Calculated properties

crystal & space group & case & method & remark & result & experiment \\
\hline
monoclinic hafnium copper silicide Hf$_4$CuSi$_4$ & C2/m & - & r2SCAN & - & volume 16.3 A^3/atom & volume 16.43 Å³/atom (296 K, diffraction) \\
orthorhombic strontium scandium gallium oxide Sr$_2$ScGaO$_5$ & Ima2 & $\mathrm{N_{O}}$ center & the study of a defect (r2SCAN+rVV10, along one configuration coordinate) & - & defect Huang-Rhys factor S 18.6; room-temperature linewidth of the acceptor emission band 0.62 eV & - \\
rhombohedral sodium dysprosium sulfide NaDyS$_2$ & R$\bar{3}$m & - & r2SCAN & - & r2SCAN-calculated ε$_{inf}$ 4.85 & - \\
BaY2Se3 & P-3m1 & - & r2SCAN+rVV10 & - & bulk elastic modulus 68 GPa & - \\
TiS3 & P21/m & - & vdW-DF-cx & - & vacuum level offset ΔE$_{vac}$ between the two sides of an isolated layer 0.00 eV & - \\
orthorhombic palladium silver sulfide Pd$_6$Ag$_2$S & Cmmm & - & HSE06 & - & magnetic moment per atom 0.00 μB/atom & - \\
orthorhombic Ru$_5$Ir$_3$ intermetallic & Pmm2 & neutral $\mathrm{Va_{Ir}}$ center & r2SCAN & - & change in net magnetic moment per vacancy 0.00 Bohr magnetons & - \\
Zr3Ti5N8 & R-3m & (01-12) surface & RPBE & on the ZrTiN2 side of (01−12), next to N, Ti and Zr & E$_a$(N$_2$(g) dissociative adsorption, RPBE) 2.99 eV; RPBE activation energy for N$_2$* dissociation 3.23 eV; E$_{TS}$ for N$_2$ dissociation in RPBE 2.988 eV; RPBE dissociative adsorption energy of N$_2$ (adjacent fragments) 2.63 eV & - \\
SmFe4Al8 & I4/mmm & - & r2SCAN & 4f moments left out; the magnetic order is undecided & magnetic moment per atom 0.56 μB/atom & - \\
triclinic strontium magnesium tantalum nitride SrMg$_{15}$Ta$_8$N$_{24}$ & P1 & - & r2SCANh & - & volume 13.4 A^3/atom & - \\
CuNi7S16 & P-1 & - & HSEsol & the magnetic order is undecided & magnetic moment per atom 0.04 μB/atom & - \\
Tb2Ir2Sn & C2/c & neutral Tb vacancy, Tb-rich & r2SCAN & - & defect formation enthalpy ΔH$_f$ 3.48 eV & - \\
tetragonal yttrium titanium nitride Y$_4$TiN$_4$ & I4/m & - & r2SCAN & - & bulk elastic modulus 138 GPa & - \\
orthorhombic hafnium zinc nitride Hf$_3$ZnN & Cmcm & - & r2SCAN+rVV10 & - & volume 16.1 A^3/atom & - \\
FeSi-type RuSi & P213 & - & r2SCANh & - & volume 12.9 A^3/atom & - \\
tetragonal scandium zirconium nitride ScZr$_4$N$_5$ & I4/m & (310) surface plane & r2SCAN & - & surface energy 1.58 J/m² & - \\
cubic titanium zinc oxide Ti$_3$ZnO & Pm$\bar{3}$m & - & r2SCAN & - & maximum atomic magnetic moment μ$_{max}$ 0.38 Bohr magnetons; saturation magnetic polarisation J$_s$ 0.00 T; absolute spin polarisation at the Fermi level 0.00 %; energy change from FM to the most stable non-FM ordering -9 meV per magnetic atom & - \\
triclinic bismuth nickel scandium oxide Bi$_3$Ni$_4$ScO$_{12}$ & P1 & - & r2SCAN+U+rVV10 & - & calculated electronic band gap 0.65 eV & - \\
normal spinel magnesium aluminate & - & - & r2SCAN+rVV10 & - & magnetic moment per atom 0.00 μB/atom & - \\
Fe3NiN & Pm-3m & - & r2SCAN+rVV10 & - & G-modulus 60 GPa; modulus of elasticity 164 GPa & - \\
orthorhombic FeCo$_2$Sn$_3$ intermetallic & Pmma & (212) surface plane & r2SCAN & - & surface energy 1.10 J/m² & - \\
tetragonal Hf$_2$Co$_2$Zn intermetallic & P4/mbm & (101) surface plane & r2SCAN & - & surface energy 2.08 J/m² & - \\
Pd$_{4}$DyP$_{2}$ & P4$_{2}$/mnm & - & r2SCAN & - & G-modulus 29 GPa; modulus of elasticity 81 GPa & - \\
triclinic tantalum sulfide Ta$_6$S & P$\bar{1}$ & $\mathrm{H_{i}}$ center & r2SCAN & - & binding energy E$_b$ of one inserted H atom 0.36 eV; V(host + one H atom) − V(host) 1.6 Å^3; change in total cell magnetisation on addition of one hydrogen atom 0.00 Bohr magnetons & - \\
Ca16HfGe15O48 & P-1 & - & r2SCANh & - & volume 10.4 A^3/atom & - \\
monoclinic cesium silver telluride CsAg$_3$Te$_2$ & C2/m & - & r2SCAN+rVV10 & - & density 6.70 g/cm^3; formation energy with respect to competing phases -22 meV/atom; cohesive energy (E$_{coh}$) 3.03 eV atom⁻¹ & - \\
zircon-type holmium orthovanadate & - & - & r2SCAN+rVV10 & 4f moments left out & magnetic moment per atom 0.00 μB/atom & - \\
trigonal PbAs$_2$O$_6$ & P$\bar{3}$1m & - & HSE06 & - & calculated electronic band gap 3.84 eV & - \\
tetragonal titanium nitride Ti$_8$N$_5$ & P$\bar{4}$m2 & - & RPBE & −3.06 eV on another face & oxygen adsorption energy calculated with the RPBE functional -2.80 eV & - \\
alpha-titanium & P6$_3$/mmc & NSP calculation & r2SCAN & - & G-modulus 53.6 GPa; modulus of elasticity 139 GPa & Ti (P63/mmc): shear modulus 43.4 GPa (single crystal, Hill average of measured single-crystal constants); Ti (α, hcp, P63/mmc): Young's modulus 116 GPa (annealed) \\
rhombohedral Mg$_3$TeO$_6$ (magnesium orthotellurate) & R3 & - & a fit to the RPA's screening (on r2SCAN's bands) & - & inverse range of the dielectric screening 1.45 Å⁻¹ & - \\
HP3-silicon disulfide & - & - & DD-RSH-CAM & - & calculated electronic band gap 5.24 eV & - \\